Simulation summary

We ran PBE on Sc2TaBiN4 (No. 187) and found that its N(E) within ~0.2 eV of EF is 0.277 states/eV per atom.

When In2SbAs (No. 115) (P-4m2 configuration, 22% heteroatomic pairs) is calculated with r2SCAN (remark: doubtful: it includes the strain energy of another functional's geometry), the formation energy is -0.29 eV atom⁻¹.

When wurtzite cadmium sulfide is calculated with PBE+D3, the theoretical bandgap energy is 1.09 eV. Measurements on CdS (P63mc) find a band gap of 2.42 eV.

When AuAgCd2 (No. 225) is calculated with optB88-vdW, the atomic volume is 19.5 Å^3/atom. Experimentally, it has a volume of 18.35 Å³/atom (diffraction).

When tetragonal lead titanate (No. 99) is calculated with GW (G0W0 from LDA), the theoretical bandgap energy is 3.20 eV.

When cristobalite-like boron phosphate is calculated with r2SCAN, the atomic volume is 10.5 Å^3/atom. In experiments on it, the volume is 10.38 Å³/atom (diffraction).

We ran PET-OMat-S (machine-learned potential) on Cu3AsS4 (No. 31) (+1% isotropic strain within the (001) plane) and found that its atomic volume is 18.9 Å^3/atom. Experimentally, unstrained Cu3AsS4 (Pmn21) has a volume of 18.37 Å³/atom (diffraction).

We ran LDA on CoNiTi2O6 (No. 146) (ε_[0001] = +3.6%, uniaxial) (remark: not the ground state) and found that its highest spin magnetic moment among all atomic sites is 2.505 Bohr magnetons.

When sodium germanate (No. 36) (at 5 GPa) is calculated with LDA, the atomic volume is 12.2 Å^3/atom. Measurements on Na2GeO3 (Cmc21) at ambient pressure find a volume of 13.83 Å³/atom (diffraction).

We ran WC on Be12Co (I4/mmm) (-1.5% biaxial strain in the (001) plane) and found that its N(E) within ~0.4 eV of EF is 0.166 states/eV per atom, its elastic strain energy is 4.451 meV per atom and its mean in-plane normal stress in the tension-positive convention is -5.971 GPa.

When NiAg (No. 166) (+1.5% [0001] uniaxial strain, lateral dimensions fixed) is calculated with WC, the average vF is 3.058 10⁵ m/s.

When Ta3WSi2 (No. 5) (sheared by +1.2% between the [001] and [010] axes) is calculated with LDA, the N(E) within ~0.4 eV of EF is 0.638 states/eV per atom.